DFT results

LDA+U predicts that Br2CoH4O2 (space group C2/m) has a largest spin moment on one atom of 2.572 μB.
r2SCAN gives the (100) BiO3V surface (space group Pnma) (11.2 Å film) a largest spin moment on one atom of 1.654 μB.
PBEsol gives H5MnRb3 (space group I4/mcm) (remark: not the ground state) a largest spin moment on one atom of 3.448 μB.
r²SCAN+D3(BJ) predicts that a two-dimensional structure of PtSe4V (space group C2/m) (1 layer) has a largest spin moment on one atom of 1.275 μB.
r²SCAN+D4 gives a neutral Ac-site vacancy (V_{Ac}) in a sheet of Ac2Br2Si (35-atom cell) a largest spin moment on one atom of 0.255 μB.
PBEsol gives a neutral Y-on-Zn antisite in YInZnS3 (space group Cmcm) (36-atom cell) a largest spin moment on one atom of 0.111 μB.
PBEsol gives CdCl6MnNa2 (space group R3) a largest spin moment on one atom of 4.399 μB.
When Cu3Nb2O8 (P-1) is measured, the ordered moment is 0.89 μB (for Cu, the larger of two copper sites' moments, at 1.6 K, by neutron diffraction, on a powder). r2SCAN predicts that Cu3Nb2O8 (space group P-1) (remark: not the ground state) has a largest spin moment on one atom of 0.681 μB.
PBEsol predicts that La2O6RuSr (space group R-3) has a largest spin moment on one atom of 1.233 μB.
Experimentally, CoAs2O6 (P-31m) has an ordered moment of 2.66 μB (for Co, low-temperature neutron powder diffraction). HSE06 predicts that CoAs2O6 (space group P-31m) (remark: not the ground state) has a largest spin moment on one atom of 2.757 μB.
PBEsol gives a Ta-for-Ca substitution (Ta_{Ca}) (site 2 of 2) in two-layer pseudowollastonite (CaO3Si) (1 in 6) (remark: doubtful: two programs disagree under PBEsol) a largest spin moment on one atom of 1.272 μB.
r2SCAN gives RbCrS2O8 (space group P-3) a largest spin moment on one atom of 2.571 μB.
PBEsol gives the (11-20) LaO6RuSb surface (space group P312) (7.9 Å film) a largest spin moment on one atom of 1.281 μB.
TASK gives a two-dimensional structure of CoC4N2H4Cl2 a largest spin moment on one atom of 2.719 μB.
r²SCAN+rVV10 gives AgCuAsO4 (space group I-4) a largest spin moment on one atom of 0.655 μB.
r²SCAN+rVV10 predicts that the (100) melilite-type Ba2CuGe2O7 surface (4.2 Å film) has a largest spin moment on one atom of 0.604 μB.
PBEsol gives the (100) Br6Na3V surface (space group C2) (6.7 Å film) a largest spin moment on one atom of 1.828 μB, a density of states within about 0.2 eV of the Fermi level of 0.686 states/eV per atom and a spin polarisation near the Fermi level of 100 %.
vdW-DF-cx+U+SOC gives MgNiO4Zn2 (space group Cmmm) a largest spin moment on one atom of 1.779 μB and a largest orbital moment on one atom, in size of 0.184 μB.
rSCAN gives a N-for-O substitution (N_{O}) (6-fold site) in La2O3 (space group C2/m) (under -1% of biaxial strain in the (11-20) plane, 1 in 18) a largest spin moment on one atom of 0.563 μB.
optB86b-vdW gives orthorhombic CuGeO3 (remark: not the ground state; doubtful) a largest spin moment on one atom of 0.026 μB.
HSE06 predicts that SrFeO6I (space group P312) (remark: not the ground state) has a largest spin moment on one atom of 4.173 μB.
HSE06 predicts that O3VZn (space group Pnma) has a largest spin moment on one atom of 0.866 μB.
r2SCAN predicts that C6Cs2FeMnN6 (space group I4/mmm) has a largest spin moment on one atom of 1.001 μB.
r2SCAN predicts that F5MgNi (space group C2/c) (remark: not the ground state) has a largest spin moment on one atom of 0.891 μB.
PBEsol+SOC predicts that CuO8P2Zn2 (space group P-1) has a largest spin moment on one atom of 0.607 μB and a largest orbital moment on one atom, in size of 0.096 μB.
r²SCAN+rVV10 predicts that CoPtF6 (space group R-3) has a largest spin moment on one atom of 2.686 μB.
HSE06 gives TbPtSb (space group F-43m) a largest spin moment on one atom of 6.032 μB.
r2SCAN gives a neutral Sn-site vacancy (V_{Sn}) in ordered MgSn0.5Si0.5N2 (space group P222_1) (32-atom cell) a largest spin moment on one atom of 0.746 μB.
PBEsol gives a neutral H-site vacancy (V_{H}) in H2KN (space group P2_12_12) (32-atom cell) (remark: doubtful: the result may have an error that comes from the set-up or the analysis) a largest spin moment on one atom of 0.277 μB.
PBEsol gives the (001) surface of YCrO3 (space group Pnma) (5.2 Å film) (remark: not the ground state) a largest spin moment on one atom of 2.218 μB.
r2SCAN gives Sr substituting for K in KRuO4 (space group I41/a) (1 in 4) a largest spin moment on one atom of 0.577 μB.
LDA (VWN) gives H6KMnNa (space group F-43m) a largest spin moment on one atom of 2.867 μB.